r2SCAN predicts that orthorhombic In3BNP3 (space group Amm2, no. 38) has a volume of 19.2 Å³/atom.

PBEsol gives orthorhombic iron(III) niobate (space group Cmmm, no. 65) (remark: not the ground state) a volume of 11.0 Å³/atom. Experiment gives FeNbO4 (P2/c) a volume of 10.82 Å³/atom (diffraction).

PBEsol gives orthorhombic In2Zn4AgCuSe8 (space group Amm2, no. 38) a volume of 23.9 Å³/atom.

PET-MAD-S 1.6 (machine-learned potential) predicts that monoclinic TiGeSi (space group P21/c, no. 14) has a volume of 14.8 Å³/atom.

EAM (force field) predicts that 4H-copper has a volume of 11.9 Å³/atom. As measured, Cu (Fm-3m) has a volume of 11.58 Å³/atom (diffraction).

GFN1-xTB (tight binding) gives tetragonal AlIn5N6 (space group P-4m2, no. 115) a volume of 16.4 Å³/atom.

PBEsol predicts that Ag3TaSe4 (space group P-43m) has a volume of 28.5 Å³/atom.

MACE-MPA-0 (machine-learned potential) predicts that B2 ScCu (space group Pm-3m) has a volume of 17.3 Å³/atom. Measurements on it find a volume of 17.26 Å³/atom (diffraction).